First-principles data

| formula | symmetry | lab value | functional | volume [Å³ per atom] |
|---|---|---|---|---|
| Ba2Pd4As2BiSb | Cmcm | - | PET-OMat-S (machine-learned potential) | 24.1 |
| AlIn2GaTeSeS2 | #6 | - | DFT-LDA | 23.2 |
| Zr2TaSi2 | P4/mbm | - | r²SCAN | 17.6 |
| Ni2CuAgInSn | #38 | - | r²SCAN | 17.3 |
| Al3In2P3Sb2 | #44 | - | r²SCAN | 25.8 |
| Sc2Bi2Sb2Te9 | #8 | - | rVV10 | 34.0 |
| LaAuCuGa2 | P4/nmm | - | r²SCAN+rVV10 | 19.2 |
| Rb4OBr2 | #139 | volume 36.52 Å³/atom (diffraction) | HSE | 37.3 |
| Lu3NbO7 | Cmcm | - | r²SCAN | 12.6 |
| SrCa2Zn8Ga | #166 | - | r²SCAN | 18.9 |
| CoAg2Cu2 | I4/mmm | - | MACE-MPA-0 (machine-learned potential) | 14.3 |
| BaAu | #62 | volume 32.83 Å³/atom (diffraction) | GGA-PBEsol | 31.8 |